Simulation summary

formula; symmetry; system; method; remark; result; experiment
germanium telluride; R-3m, rhombohedral; sheet, 1L; rVV10; -; ionization energy 4.8 eV; -
RbHoS2; R-3m, rhombohedral; -; r2SCAN meta-GGA; not the ground state; volume 27 Å³/atom; volume = 26.87 Å³/atom (293 K, diffraction)
CoPt8; I4/mmm; (100) surface, 16.5 Å film; HSE06 hybrid DFT; -; calculated band gap 0.0 eV; -
Sc3Cu; Pnma, orthorhombic; substitutional zinc on the copper site (Zn_Cu), 1 out of 8; BEEF-vdW; doubtful: it includes the strain energy of another functional's geometry; substitution energy -0.1 eV; -
Hf3Zn2In; -; (101) film, about 12 Å thick ({301} on the underlying tetragonal axes), with Ag for the outermost Zn; HSEsol; -; density of states within about 0.2 eV of the Fermi level 0.738 states/eV per atom; -
SrCaPd2O6; Amm2, orthorhombic; -; MS2; -; volume 12 Å³/atom; -
Cu6Zn; R-3; (10-11) surface, 12.7 Å film; r²SCAN+D3(BJ); -; density of states within about 0.2 eV of the Fermi level 0.297 states/eV per atom; -
Pt3Sn2SeS9; Cm; sheet, 1 layer; r2SCAN meta-GGA; doubtful; ionization energy 6.1 eV; -
LaPd2Au; Pmma, orthorhombic; -; r²SCAN+D3(BJ); -; density of states within about 0.4 eV of the Fermi level 0.357 states/eV per atom; -
W2IrRh(100) slab; I4/mmm, tetragonal; d_slab = 7.7 Å; DFT (PBEsol); -; surface energy 3.7 J/m2; -
Gd3Pd3Cd2Sn; Amm2, orthorhombic; -; r2SCAN meta-GGA; -; "density of states within about 0.4 eV of the Fermi level 0.583 states/eV per atom; spin polarisation near the Fermi level 6.54 %; largest spin moment on one atom 6.899 μB"; -
RbHgBr3; C2/m, monoclinic; -; DFT (PBEsol); without LO-TO splitting; highest zone-center phonon frequency 188 cm-1; -
Ga3PAs2; C2221, orthorhombic; neutral phosphorus antisite on the arsenic site (P_As) (site 2 of 2), 24-atom supercell, referenced to the pure elements; r2SCAN meta-GGA; -; formation energy -0.1 eV; -
Sr4Mg3Zn2; C2/m; (110) surface, 12.8 Å film; HSE06 hybrid DFT; doubtful: it includes the strain energy of another functional's geometry; surface energy 0.6 J/m2; -
Zr2InN(11-20) slab; R-3m, rhombohedral; d_slab = 9.8 Å; HSE06 hybrid DFT; -; work function 3.3 eV; -
Hf3Zn3N; Fd-3m; Pt substituting for Zn (6-fold site), 1 in 12; DFT (PBEsol); -; density of states within about 0.4 eV of the Fermi level 0.559 states/eV per atom; -